Simulation summary

Compound	Symmetry	Case	lab value	Theory	Remark	Result
L12 Pd$_{3}$Sn	Pm$\bar{3}$m, cubic	+3% biaxial strain parallel to (111)	-	PBEsol	-	calculated band gap 0.00 eV
orthorhombic CoGaGe	Pnma, orthorhombic	-2.25% (001) biaxial strain, out-of-plane dimension fixed	-	LDA	-	calculated band gap 0.00 eV
TiMoCN	P4/mmm	-	-	PBEsol	-	elastic Debye temperature 727.5 K
tetragonal Ba$_{2}$Au$_{3}$Se$_{2}$Te$_{2}$	I4/mmm, tetragonal	-	-	MS-B86bl	-	density of states within about 0.2 eV of the Fermi level 0.214 states/eV per atom
trigonal CdZnSe$_{2}$	P3m1, trigonal	-3.6% biaxial strain parallel to (0001)	-	PBEsol+D3	-	lowest optical phonon at the zone centre (negative if imaginary) 27.11 cm⁻¹
orthorhombic VB$_{4}$	Immm, orthorhombic	-	-	RPA@PBEsol	doubtful: it includes the strain energy of another functional's geometry	energy of formation -0.27 eV per atom
tetragonal Tl$_{4}$O$_{5}$Te	I4/m, tetragonal	-	-	PBEsol	-	volume 17.9 Å³ per atom
monoclinic K$_{4}$ThS$_{4}$	C2/m, monoclinic	-	-	HSE06	-	mean electron mass 0.61 electron masses
NaBrF2	R-3m	-1.2% biaxial strain in the (0001) plane	-	HSE06	-	calculated band gap 3.17 eV
cubic LiTiCoSn	F$\bar{4}$3m, cubic	-	-	HSE06	-	energy of formation -0.33 eV per atom
Fe2Ni9As	P4/mmm	-	-	LDA	doubtful: it includes the strain energy of another functional's geometry	energy of formation -0.11 eV per atom
Cu2ZrO3	P21/m	-	-	LDA	doubtful: it includes the strain energy of another functional's geometry	energy of formation -2.00 eV per atom
Cu2ZnSnSSe3	P1	-	Cu2ZnSn(S0.25Se0.75)4 (alloy, kesterite, I-4): optical gap 1.1 eV (film, solar cell absorber, S/(S+Se) ratio by EDS, external quantum efficiency)	mBJ	-	calculated band gap 0.46 eV
Al4Co5	I4/mmm	on the lattice of Fe4Co5	-	r2SCAN	-	mean distance to the nearest neighbour 2.392 Å; mean distance from the Al site to its 8 nearest neighbours 2.484 Å
tetragonal CoPt$_{3}$	P4/mmm, tetragonal	-	-	RPA@PBEsol	doubtful: it includes the strain energy of another functional's geometry	energy of formation -0.12 eV per atom
monoclinic Co$_{5}$B$_{2}$	C2/c, monoclinic	-	-	PBEsol	-	volume 8.9 Å³ per atom
hexagonal Nb$_{4}$Al$_{3}$	P6/mmm, hexagonal	-	-	PET-OMAD-S (machine-learned potential)	-	shear modulus (Hill average) 86.71 GPa; Young's modulus (Hill average) 217.9 GPa; elastic constant C11 260.4 GPa; elastic constant C12 90.30 GPa; elastic constant C13 83.47 GPa; elastic constant C33 309.0 GPa
trigonal Ta$_{2}$VS$_{6}$	P$\bar{3}$1m, trigonal	-	-	PBEsol+DMFT	-	largest lasting moment of a d shell in the paramagnet 1.654 μB; largest instantaneous moment of a d shell 2.289 μB
orthorhombic BaPb$_{2}$	Pnma, orthorhombic	-	-	B3LYP	doubtful	calculated smallest direct gap 0.874 eV
cubic AgBC$_{4}$As$_{4}$	P$\bar{4}$3m, cubic	-	-	HSE06	-	calculated smallest direct gap 3.627 eV; hole mass (harmonic mean over directions) 2.244 m_e; median energy of the optical transitions 5.260 eV
In4Al2N3As3	P3m1	-	-	revTPSS	-	calculated band gap 0.00 eV
rhombohedral Co$_{2}$Pt$_{3}$Cu$_{2}$	R3m, rhombohedral	-	-	EAM (force field)	-	volume 13.0 Å³ per atom
tetragonal Hf$_{2}$MoIn	P4/mmm, tetragonal	-	-	r2SCAN	-	elastic Debye temperature 278.0 K
orthorhombic Au$_{6}$ZnGa	Fmmm, orthorhombic	-	-	PBEsol	doubtful	refractive index at 193 nm 1.730
cubic MnZn$_{12}$	Im$\bar{3}$, cubic	same cell size and shape as MnAl$_{12}$	-	OFR2	-	density of states within about 0.4 eV of the Fermi level 0.399 states/eV per atom; spin polarisation near the Fermi level -10.53 %; largest spin moment on one atom 3.358 μB
cubic ScIr$_{2}$In	Fm$\bar{3}$m, cubic	-	-	PBEsol	-	density of states within about 0.2 eV of the Fermi level 0.200 states/eV per atom; mean Fermi velocity 4.177 10⁵ m/s
monoclinic C$_{8}$H$_{18}$N$_{2}$Te$_{4}$	C2/m, monoclinic	under an applied pressure of 0.5 GPa	-	rVV10	-	hole mass (harmonic mean over directions) 2.825 m_e
Nb4GaC2	R-3m	-	-	PBEsol	-	volume 14.1 Å³ per atom
BaPd2Si2	P4/nmm	-	-	r2SCAN	-	lowest optical phonon at the zone centre (negative if imaginary) 46.84 cm⁻¹
monoclinic C$_{6}$H$_{4}$S$_{4}$	P2$_{1}$/c, monoclinic	under an applied pressure of 1.5 GPa	-	SG4	-	calculated band gap 1.03 eV
ilmenite NiTiO$_{3}$	R$\bar{3}$, rhombohedral	uniaxial strain ∥ [0001]: +2%	unstrained NiTiO3 (R-3): volume 10.11 Å³/atom (diffraction)	rigid-ion Morse (force field)	-	volume 10.5 Å³ per atom
monoclinic C$_{5}$H$_{14}$ClN$_{3}$	P2$_{1}$/c, monoclinic	under an applied pressure of 6 GPa	C5H14ClN3 (P21/c) at ambient pressure: volume 8.96 Å³/atom (143 K, diffraction)	PET-OMAD-S+D3(BJ) (machine-learned potential)	-	volume 6.6 Å³ per atom